Simulation summary

HSE06 hybrid DFT gives Sr$_2$CaZr$_3$O$_9$ (Pm) a computed bandgap energy of 5.41 eV.
DFT (PBEsol) predicts that Ti2IrSi2 (P4/mbm) has a formation energy from the elements of -0.97 eV per atom.
MS2 predicts that C$_4$H$_3$Cl$_2$NS (P2$_1$/c) has a conduction-band effective mass of 1.98 m₀.
rigid-ion Morse (force field) predicts that ordered Sn$_{0.5}$Si$_{0.5}$O$_2$ (Cmmm) has an atomic volume of 10.1 Å3/atom.
r2SCAN meta-GGA gives V$_4$MoSi$_3$ (Cmmm) (pressurized to 2 GPa) a lattice parameter a of 5.453 Å, a length of lattice vector b of 11.08 Å, a density of 6.091 g/cm^3, a ⟨d$_{NN}$⟩ of 2.566 Å and an average V-site bond length (12 nearest neighbors) of 2.655 Å.
r2SCAN meta-GGA gives ordered Ga$_{0.5}$In$_{1.5}$NSb (Pm) (uniaxial strain ε = +1.2% along [001]) an elastic strain energy of 0.523 meV/atom and a stress along the uniaxial loading direction (positive for tension) of 0.584 GPa.
PET-OMat-S (machine-learned potential) predicts that Pt$_4$Ru$_5$ (I4/mmm) has a lowest optical phonon frequency at Γ (imaginary shown as negative) of 47.54 1/cm.
Measurements on unstrained Mg4Ta2O9 (P-3c1) find a volume of 10.82 Å³/atom (diffraction). DFT (PBEsol) gives corundum-type Mg$_4$Ta$_2$O$_9$ (P-3c1) ((11-20) biaxial strain, ε = +1%) an atomic volume of 10.9 Å3/atom.
When unstrained NaMnO2 (C2/m) is measured, the ordered moment is 2.92 μB (for Mn, neutron powder diffraction). r2SCAN meta-GGA gives sodium manganese dioxide (NaMnO$_2$) (P2/c) (uniaxial strain ε = -0.75% along [001]) a maximum local spin moment of 3.616 μ_B.
SevenNet-l3i5 (machine-learned potential) predicts that Pb$_2$Y$_2$ZnW$_2$O$_{12}$ (R-3) ((0001) biaxial strain, ε = -0.5%) has an atomic volume of 13.2 Å3/atom.
Experiment gives BaTiO3 (P4mm) a Poisson's ratio of 0.3 (ceramic, approximate value), a longitudinal speed of sound of 5.47 km/s (thickness mode of piezoelectric plate) and a transverse speed of sound of 3160 m/s (298 K, poled ceramic, constant D (piezoelectrically stiffened)). DFT (PBEsol) gives cubic barium titanium oxide a Hill-averaged Poisson ratio of 0.234, a longitudinal wave speed c$_L$ in a polycrystal of 7.367 km s⁻¹, a shear sound speed (polycrystalline) of 4.342 km s⁻¹ and a Debye temperature from elastic constants of 617.0 K.
HSE06 hybrid DFT predicts that TaTi$_3$Si$_4$C$_8$ (R3m) (pressurized to 4 GPa) has a mean density of states in a window of roughly ±0.4 eV centred on E$_F$ of 0.125 states/eV per atom.
DFT (PBEsol) predicts that ordered Ba$_2$Al$_{0.5}$In$_{0.5}$SnBi (Pm) has a mean radius of the first coordination shell around the bismuth site of 2.875 Å.
TPSSh predicts that C$_4$H$_5$F$_3$O$_3$ (P-1) (pressurized to 1.5 GPa) has a computed bandgap energy of 6.20 eV.
r2SCAN meta-GGA predicts that SrLa$_2$SnO$_6$ (R3) ((0001) biaxial strain, ε = +1%) has a reciprocal of the direction-averaged inverse hole effective mass of 1.608 m₀, an elastic strain energy of 2.181 meV/atom and a half-trace of the in-plane stress tensor (compression negative) of 2.359 GPa.
optPBE-vdW predicts that NiAg$_4$ (Immm) has a formation energy from the elements of 0.13 eV per atom.
DFT (PBEsol) predicts that Sr$_2$Pt$_6$Si (C2/m) (uniaxial strain ε = +1.5% along [100]) has a mean density of states in a window of roughly ±0.2 eV centred on E$_F$ of 0.335 states/eV per atom, an elastic strain energy of 2.002 meV/atom and a stress along the uniaxial loading direction (positive for tension) of 2.397 GPa.
HLE17 predicts that Ta$_2$TiSi$_3$C$_6$ (P3m1) ((11-20) biaxial strain, ε = +3%) (remark: doubtful: the average over energy may be far from the value at the Fermi level itself, and can even change the other way) has a mean density of states in a window of roughly ±0.4 eV centred on E$_F$ of 0.339 states/eV per atom.
r2SCAN meta-GGA gives Pt$_5$CuP (P4/mmm) ((001) biaxial strain, ε = +0.75%) a lattice parameter a of 3.901 Å, a lattice constant c of 6.881 Å, a density of 16.97 g/cm^3, a ⟨d$_{NN}$⟩ of 2.525 Å, a d$_{min}$(Cu–first shell) of 2.758 Å and a d$_{max}$ from Cu to its first coordination shell of 2.786 Å.
DFT (PBEsol) predicts that SrPbSSe (R3m) has a K$_0$ of 53 GPa.
PET-MAD-S 1.6 (machine-learned potential) gives TiRu8 (I4/mmm) a formation energy from the elements of -0.02 eV per atom.
PET-OMAD-S (machine-learned potential) predicts that ZrSi$_5$N$_8$ (I-4) has a formation energy from the elements of -1.12 eV per atom.
r2SCAN meta-GGA predicts that RuPtP (F-43m) has a lattice parameter a of 5.573 Å, a density of 12.55 g/cm^3, a ⟨d$_{NN}$⟩ of 2.413 Å, a d$_{min}$(Pt–first shell) of 2.413 Å and a d$_{max}$ from Pt to its first coordination shell of 2.413 Å.
DFT (PBEsol) gives Ag2Al (I4/mmm) a mean density of states in a window of roughly ±0.2 eV centred on E$_F$ of 0.216 states/eV per atom, a mean Fermi velocity ⟨v$_F$⟩ of 12.07 10⁵ m/s, an elastic stiffness c11 of 120.3 GPa, an elastic stiffness c12 of 120.6 GPa, an elastic stiffness c13 of 104.3 GPa and an elastic stiffness c33 of 151.2 GPa.